According to GGA-PBEsol, Fr2Rb2Se in R-3m has a volume of 66.2 Å³ per atom.
According to r²SCAN+rVV10, tetrafluorophosphorane (PHF4) in Fmm2 has a volume of 12.0 Å³ per atom.
At the HSE level, Ba8SrO9 in I4/mmm shows a volume of 20.7 Å³ per atom.
At the r²SCAN+rVV10 level, PbCdSiS4 in Ama2 shows a volume of 23.4 Å³ per atom.
At the r²SCAN level, beryllium selenate (BeSeO4) in I-4 shows a volume of 12.9 Å³ per atom.
At the r²SCAN level, Sr3Ti2TaO9 in P-3c1 shows a volume of 12.3 Å³ per atom.
According to r²SCAN+rVV10, K2SrMo2O8 in R-3m has a volume of 16.1 Å³ per atom.
At the r²SCAN level, MnAlSi in P4/nmm shows a volume of 11.9 Å³ per atom.
At the GGA-PBEsol level, Sc2Ti2WIn in P4/mmm shows a volume of 19.0 Å³ per atom.
According to r²SCAN, lithium monosilicide (LiSi) in Fd-3m has a volume of 14.9 Å³ per atom. As measured, LiSi (I41/a) has a volume of 15.70 Å³/atom (293 K, diffraction).
At the r²SCAN level, Fe2CoNi in Fm-3m shows a volume of 11.4 Å³ per atom.
At the r²SCAN level, ilmenite MgIrO3 shows a volume of 10.6 Å³ per atom.
At the r²SCAN+rVV10 level, (NO)2(B2F7)(BF4) in C2 shows a volume of 12.5 Å³ per atom.
According to HSE, HgAl2Ge2O6 in P-31m has a volume of 15.5 Å³ per atom.
According to r²SCAN+rVV10, Tl3AlSi2Te6 in P-31c has a volume of 33.1 Å³ per atom.
At the rev-vdW-DF2 level, BaCa2Bi3 in P-62m shows a volume of 37.8 Å³ per atom.
At the HSE06+D3 level, W15Te6Se14S10 in P-6 shows a volume of 19.6 Å³ per atom.
At the r²SCAN level, CdIr2Se4 in Fd-3m shows a volume of 22.0 Å³ per atom.
According to r²SCAN+rVV10, Zn2PdO3 in Immm has a volume of 12.2 Å³ per atom.
At the r²SCAN level, CsVO3 in Pbcm shows a volume of 19.4 Å³ per atom. In the lab, it shows a volume of 19.11 Å³/atom (diffraction).
According to r²SCAN, Pd3Ga in I4/mmm has a volume of 14.7 Å³ per atom.
According to HSE, Li2Ti4O9 in P21/m has a volume of 11.3 Å³ per atom.
At the r²SCAN+rVV10 level, Zn5(CN2)4(OH)F in Imm2 shows a volume of 12.7 Å³ per atom.
According to r²SCAN+rVV10, trifluorosulfonium tetrafluoroborate ((SF3)(BF4)) in P23 has a volume of 14.6 Å³ per atom. When (SF3)(BF4) (Pnma) is measured, the volume is 13.77 Å³/atom (diffraction).
According to r²SCAN, W2Tc5Ge2 in I4mm has a volume of 14.6 Å³ per atom.
At the r²SCAN level, Ca6La6ScGa6Al6Hf6SbO48 in R-3 shows a volume of 12.9 Å³ per atom.
According to r²SCAN, Ni4Be8Si in I4/m has a volume of 8.7 Å³ per atom.
According to r²SCAN, AuSi in Pmma has a volume of 19.1 Å³ per atom.
According to r²SCAN+rVV10, SrIn2As2 in P63/mmc has a volume of 28.1 Å³ per atom.
At the r²SCAN+U level, Ti3O4 in P21/c shows a volume of 10.4 Å³ per atom.
At the r²SCAN level, ScCoAl2 in Cmcm shows a volume of 15.7 Å³ per atom.
At the r²SCAN level, KMg3GeAs in P4/nmm shows a volume of 24.0 Å³ per atom.